DFT results

## W2ReSSe5 (Cm), -3% biaxial strain in the (001) plane
r2SCAN+rVV10 results
DOS within ~0.2 eV of E$_{F}$: 0.328 states/eV per atom

## Ag$_{2}$Ga$_{2}$Y (I4/mmm, no. 139), same cell size and shape as YAg$_{2}$Si$_{2}$
SCAN+rVV10 results
DOS within ~0.2 eV of E$_{F}$: 0.485 states/eV per atom

## AgBaF$_{6}$ (R-3m, no. 166)
PBEsol+D3(BJ) results
DOS within ~0.2 eV of E$_{F}$: 0.664 states/eV per atom

## Co$_{4}$NbPt (F-43m, no. 216)
DFT-PBEsol results
DOS within ~0.2 eV of E$_{F}$: 1.704 states/eV per atom
spin polarization near the Fermi level: -64.58 %
Hill-averaged shear modulus G$_{H}$: 103.4 GPa
Young's modulus (Voigt–Reuss–Hill average): 269.9 GPa
second-order elastic constant C$_{11}$: 368.6 GPa
second-order elastic constant C$_{12}$: 161.5 GPa

## Pd3Co (P63/mmc)
DFT-r2SCAN results
DOS within ~0.2 eV of E$_{F}$: 1.068 states/eV per atom
spin polarization near the Fermi level: -75.78 %
largest single-site spin moment (m$_{max}$): 2.314 μB
measured: Pd3Co (alloy, Fm-3m): ordered moment 2 μB (for Co, neutron diffuse scattering)

## Sr$_{3}$Zn (P4/mmm, no. 123)
AM05 results
DOS within ~0.2 eV of E$_{F}$: 0.965 states/eV per atom
average v$_{F}$: 3.376 10⁵ m/s

## Ni3Au2Zn3 (P-4m2), -0.75% uniaxial strain along [001]
DFT-PBEsol results
DOS within ~0.2 eV of E$_{F}$: 0.387 states/eV per atom
strain-induced change in total energy: 0.168 meV atom⁻¹
stress along the uniaxial loading direction (positive for tension): -0.680 GPa

## Pt4NiAl2Si3 (Amm2)
DFT-PBEsol results
remark: doubtful
DOS within ~0.2 eV of E$_{F}$: 0.311 states/eV per atom

## Ga$_{2}$Ge$_{3}$Hf$_{5}$ (R-3m, no. 166)
DFT-PBEsol results
DOS within ~0.2 eV of E$_{F}$: 0.464 states/eV per atom

## CsCl-type lead monotelluride
DFT-PBEsol results
DOS within ~0.2 eV of E$_{F}$: 0.638 states/eV per atom
average v$_{F}$: 6.854 10⁵ m/s

## RhMn3Ag2 (Pm)
optB88-vdW results
DOS within ~0.2 eV of E$_{F}$: 0.689 states/eV per atom
spin polarization near the Fermi level: -11.91 %
largest single-site spin moment (m$_{max}$): 3.787 μB

## CoIrTi$_{4}$ (P4/mmm, no. 123), +2.4% [100]/[001] shear strain
DFT-r2SCAN results
DOS within ~0.2 eV of E$_{F}$: 0.548 states/eV per atom
spin polarization near the Fermi level: 4.23 %

## Ti5Co3 (P4/mmm), at 12 GPa
DFT (LDA) results
DOS within ~0.2 eV of E$_{F}$: 0.954 states/eV per atom

## TiFe2Al (P4/mmm)
DFT-PBEsol results
DOS within ~0.2 eV of E$_{F}$: 1.129 states/eV per atom
average v$_{F}$: 1.948 10⁵ m/s
spin polarization near the Fermi level: -49.35 %
largest single-site spin moment (m$_{max}$): 0.350 μB

## Al$_{4}$MnPd$_{2}$ (R-3m, no. 166), same cell size and shape as MnNi$_{2}$Al$_{4}$
DFT-HSE06 results
DOS within ~0.2 eV of E$_{F}$: 0.234 states/eV per atom
spin polarization near the Fermi level: 21.49 %
largest single-site spin moment (m$_{max}$): 3.595 μB

## O$_{4}$Sr$_{2}$Ta (I4/mmm, no. 139), +3% strain along the [100] axis, no transverse cell relaxation
DFT-r2SCAN results
DOS within ~0.2 eV of E$_{F}$: 0.359 states/eV per atom
strain-induced change in total energy: 10.80 meV atom⁻¹
stress along the uniaxial loading direction (positive for tension): 7.747 GPa

## AuNdO2 (R-3m)
DFT-PBEsol results
DOS within ~0.2 eV of E$_{F}$: 1.214 states/eV per atom
average v$_{F}$: 0.939 10⁵ m/s
spin polarization near the Fermi level: 93.45 %
largest single-site spin moment (m$_{max}$): 2.744 μB

## Pt3AgCu2Al2 (Pmmm)
DFT (LDA) results
DOS within ~0.2 eV of E$_{F}$: 0.226 states/eV per atom

## fluorite-type PtSn2 (Fm-3m)
DFT-PBEsol results
DOS within ~0.2 eV of E$_{F}$: 0.348 states/eV per atom
average v$_{F}$: 8.784 10⁵ m/s

## AgNiSn$_{2}$ (P2$_{1}$/m, no. 11), -1.5% [010] uniaxial strain
DFT-PBEsol results
DOS within ~0.2 eV of E$_{F}$: 0.378 states/eV per atom
strain-induced change in total energy: 0.113 meV atom⁻¹
stress along the uniaxial loading direction (positive for tension): -0.255 GPa

## Lu$_{3}$Ni$_{2}$Pd (P4/mmm, no. 123), same cell size and shape as Sc$_{3}$PdNi$_{2}$
DFT-r2SCAN results
DOS within ~0.2 eV of E$_{F}$: 0.493 states/eV per atom

## PPt$_{5}$Zn (P4/mmm, no. 123), at 5 GPa
OFR2 results
DOS within ~0.2 eV of E$_{F}$: 0.430 states/eV per atom

## CrMn3Ni2 (Amm2), +2.4% biaxial strain in the (001) plane, other dimensions held
DFT-r2SCAN results
DOS within ~0.2 eV of E$_{F}$: 1.331 states/eV per atom
strain-induced change in total energy: 22.41 meV atom⁻¹
average in-plane stress (tensile positive): 13.48 GPa

## Nb$_{2}$S$_{4}$Se$_{2}$W (P3m1, no. 156), +1.5% (0001) biaxial strain
r2SCAN+D3(BJ) results
DOS within ~0.2 eV of E$_{F}$: 0.668 states/eV per atom
strain-induced change in total energy: 6.487 meV atom⁻¹
average in-plane stress (tensile positive): 3.390 GPa

## L21 Co$_{2}$GeMn, -3% (001) biaxial strain
DFT-HSE06 results
DOS within ~0.2 eV of E$_{F}$: 0.358 states/eV per atom
spin polarization near the Fermi level: -5.71 %
largest single-site spin moment (m$_{max}$): 3.577 μB
strain-induced change in total energy: 18.18 meV atom⁻¹
average in-plane stress (tensile positive): -8.454 GPa
measured: unstrained Co2GeMn (Fm-3m): ordered moment 3.25 μB (for Mn, XMCD)

## Ni$_{3}$Ti$_{2}$V (R-3m, no. 166), +1% [1-100] uniaxial strain
DFT-PBEsol results
DOS within ~0.2 eV of E$_{F}$: 1.355 states/eV per atom
strain-induced change in total energy: 1.033 meV atom⁻¹
stress along the uniaxial loading direction (positive for tension): 2.438 GPa

## GaTi$_{2}$ (Cmcm, no. 63)
DFT-PBEsol results
DOS within ~0.2 eV of E$_{F}$: 0.999 states/eV per atom

## Hf$_{2}$O (P4$_{2}$/mnm, no. 136)
DFT-PBEsol results
DOS within ~0.2 eV of E$_{F}$: 0.426 states/eV per atom

## ErFeC2 (Amm2)
DFT-PBEsol results
DOS within ~0.2 eV of E$_{F}$: 2.199 states/eV per atom
average v$_{F}$: 0.701 10⁵ m/s
spin polarization near the Fermi level: -69.51 %
largest single-site spin moment (m$_{max}$): 2.601 μB

## Al$_{2}$C$_{2}$HfV$_{3}$ (P3m1, no. 156)
BLYP results
DOS within ~0.2 eV of E$_{F}$: 0.528 states/eV per atom

## NbCu3Al (Cmcm), +1.5% uniaxial strain along [001]
DFT (LDA) results
DOS within ~0.2 eV of E$_{F}$: 0.459 states/eV per atom

## Ag$_{7}$Al$_{2}$ (P-3m1, no. 164)
MS0 results
DOS within ~0.2 eV of E$_{F}$: 0.274 states/eV per atom